First-principles data

| Crystal | Space group | System | Method | Volume [Å³ per atom] | experiment |
|---|---|---|---|---|---|
| SnSSe | P2/m, no. 10 | - | PBE+D3 | 25.0 | - |
| Zn₂Mg₅O₇ | C2/m, no. 12 | - | MACE-MPA-0+D3(BJ) (machine-learned potential) | 9.5 | - |
| AlIn₂Sb₃ | Cm, no. 8 | Cm order with 44% unlike pairs | GGA-PBEsol | 32.8 | - |
| face-centered cubic Ni | - | +0.75% biaxial strain in the (111) plane | MACE-MPA-0 (machine-learned potential) | 11.0 | unstrained Ni (Fm-3m): volume = 10.94 Å³/atom (diffraction) |